First-principles data

rhombohedral Ca4P2HI [R-3m] by MS-B86bl → atomic volume 27 Å^3/atom
trigonal ZnSr2As2 [P3m1] by PET-OMat-S (machine-learned potential) → atomic volume 30 Å^3/atom
orthorhombic GaZn2LiSr [Imm2] by OFR2 → atomic volume 21 Å^3/atom
trigonal Mg2CaSb2 [P-3m1] by PET-OMAD-S (machine-learned potential) → atomic volume 28 Å^3/atom [experiment: volume 28.51 Å³/atom (diffraction)]
rhombohedral Pb5S2Se2Te [R3m], uniaxially strained by -1% along [0001] by HSE → atomic volume 29 Å^3/atom
fluorite calcium fluoride, uniaxially strained by -1% along [110] by WC → atomic volume 13 Å^3/atom [experiment: unstrained CaF2 (Fm-3m): volume 13.59 Å³/atom (298 K, diffraction)]
rock-salt GaN [Fm-3m], +2% uniaxial strain along [001] by rSCAN → atomic volume 10 Å^3/atom [experiment: unstrained GaN (P63mc): volume 11.52 Å³/atom (diffraction)]
tetragonal ordered Na2Se0.5S0.5 [P4/mmm], 1/1 SL by GGA-PBEsol → atomic volume 24 Å^3/atom
trigonal Sn2ZrS3Se3 [P3m1] by sX-LDA → atomic volume 24 Å^3/atom
trigonal Cs3FCl2 [P-3m1] by GGA-PBEsol → atomic volume 35 Å^3/atom
cubic cadmium selenide [F-43m], uniaxially strained by -3% along [110] by SevenNet-l3i5 (machine-learned potential) → atomic volume 30 Å^3/atom [experiment: unstrained CdSe (P63mc): volume 28.05 Å³/atom (diffraction)]
tetragonal Ta2ZrN [P4/nmm] by vdW-DF2 → atomic volume 16 Å^3/atom
hexagonal ZrHfCSb [P-6m2] by GGA-PBEsol → atomic volume 17 Å^3/atom
rhombohedral Al4InP4N [R3m] by r²SCAN → atomic volume 19 Å^3/atom
alpha-GeTe [R3m], +2% uniaxial strain along [11-20] by r²SCAN → atomic volume 28 Å^3/atom [experiment: unstrained GeTe (Fm-3m): volume 26.81 Å³/atom (diffraction)]
monoclinic ordered Ta5Mo0.5W0.5 [C2/m], under biaxial strain of +1.5% in the (001) plane by GGA-PBEsol → atomic volume 17 Å^3/atom
monoclinic Ga2Cu2Te3S [C2] by HSE → atomic volume 25 Å^3/atom
tetragonal LiTi [P4/nmm] by PET-MAD-S 1.6 (machine-learned potential) → atomic volume 19 Å^3/atom
rhombohedral zinc metasilicate [R3c] by r2SCAN+D3(BJ)-ATM → atomic volume 8 Å^3/atom [experiment: ZnSiO3 (C2/c): volume 11.05 Å³/atom (diffraction)]
orthorhombic CuNiRhHf [Pmmm], under biaxial strain of -1.6% in the (001) plane by GAM → atomic volume 14 Å^3/atom
hexagonal Al3MnTiHf2 [P6mm], uniaxially strained by +2% along [11-20] by r²SCAN (remark: doubtful) → atomic volume 17 Å^3/atom
tetragonal Al3Ga2InP6 [P-4m2], pressure: 1.5 GPa by GGA-PBEsol → atomic volume 21 Å^3/atom
rhombohedral silver orthotellurate [R-3] by r²SCAN → atomic volume 14 Å^3/atom
cubic perovskite lanthanum ferrite by CHGNet 0.3.0 (machine-learned potential) → atomic volume 12 Å^3/atom [experiment: LaFeO3 (Pnma): volume 12.10 Å³/atom (50 K, diffraction)]